When Hg₄Se₂Te₅Zn₃ [R3m] ((112̄0)-plane biaxial strain: +0.8%) is calculated with Stillinger-Weber (force field), the volume per atom is 30 Å^3/atom. When AlLu [Pm3̄m] (+0.8% [001] uniaxial strain) is calculated with r2SCAN, the volume per atom is 21 Å^3/atom. When AlScZr [P4/nmm] is calculated with PBEsol, the volume per atom is 20 Å^3/atom. We ran GFN1-xTB (tight binding) on Si7C [Amm2] and found that its volume per atom is 19 Å^3/atom. When AcBrS [P4/nmm] (+1.2% [001] uniaxial strain) is calculated with r2SCAN, the volume per atom is 32 Å^3/atom. When Ag₂CdS₂Te₂Ti [Fmm2] is calculated with HISS, the volume per atom is 28 Å^3/atom. We ran rVV10 on SnGe2Sb2Te6 [R3m] (at 6 GPa) and found that its volume per atom is 29 Å^3/atom. We ran r2SCAN on BaSr7Si16 [Pm] and found that its volume per atom is 26 Å^3/atom. We ran PET-OMat-S (machine-learned potential) on AlAsGa₃P₃ [Pmm2] and found that its volume per atom is 22 Å^3/atom. We ran SevenNet-l3i5 (machine-learned potential) on InYO2 [R-3m] and found that its volume per atom is 17 Å^3/atom. We ran MACE-MPA-0 (machine-learned potential) on AgHfTa [P4/nmm] and found that its volume per atom is 19 Å^3/atom. When L12 CrPt₃ is calculated with HSE06, the volume per atom is 15 Å^3/atom. In the lab, it shows a volume of 14.52 Å³/atom (diffraction). When HfRh₂Zn [Fm3̄m] is calculated with r2SCAN, the volume per atom is 15 Å^3/atom. When MgS₂SeZn₂ [P3m1] ((0001)-plane biaxial strain: +1%) is calculated with PET-OMat-S (machine-learned potential), the volume per atom is 23 Å^3/atom. When HfOS₂Zn [Cc] is calculated with r²SCAN+D3(BJ)-ATM, the volume per atom is 17 Å^3/atom. We ran PBEsol on Cd₂MgSSeTe [Cm] ((001)-plane biaxial strain: +1%) and found that its volume per atom is 28 Å^3/atom. We ran PBEsol on VAu4 [C2/m] and found that its volume per atom is 16 Å^3/atom. We ran MACE-MPA-0+D3(BJ) (machine-learned potential) on Al₅As₄In₂P₃ [R3m] and found that its volume per atom is 23 Å^3/atom. When IrV₅ [Cmmm] is calculated with r²SCAN-L, the volume per atom is 13 Å^3/atom. When Mg₂O₃Zn [P4/nmm] is calculated with PBEsol, the volume per atom is 9 Å^3/atom. We ran N12 on Co₅Ni₂Pt [I4/mmm] and found that its volume per atom is 11 Å^3/atom. When CdMg₂Se₂Te [Cmc2₁] is calculated with r²SCAN-L, the volume per atom is 29 Å^3/atom. We ran PBEsol on Co₃Hf₂Ir [R3̄m] (remark: doubtful: it relaxed to a cell whose proportions differ from the given one's by over 8%) and found that its volume per atom is 14 Å^3/atom. We ran r²SCAN+rVV10 on AcCuTeO6 [P312] and found that its volume per atom is 14 Å^3/atom.